{"formula": "InS", "sg": "Pnnm", "case": "(010) biaxial strain, ε = -4.5%", "xc": "DFT-LDA", "remark": "doubtful: the result may owe much to the strain of another method's geometry", "calculated smallest direct gap [eV]": 1.375, "observed": "unstrained InS (orthorhombic, Pnnm): smallest direct gap 2.58 eV (single crystal, 10 K, optical absorption)"}
{"formula": "InGaO3", "sg": "R3c", "xc": "HSE06+BSE", "refractive index at 589 nm with excitons": 2.107}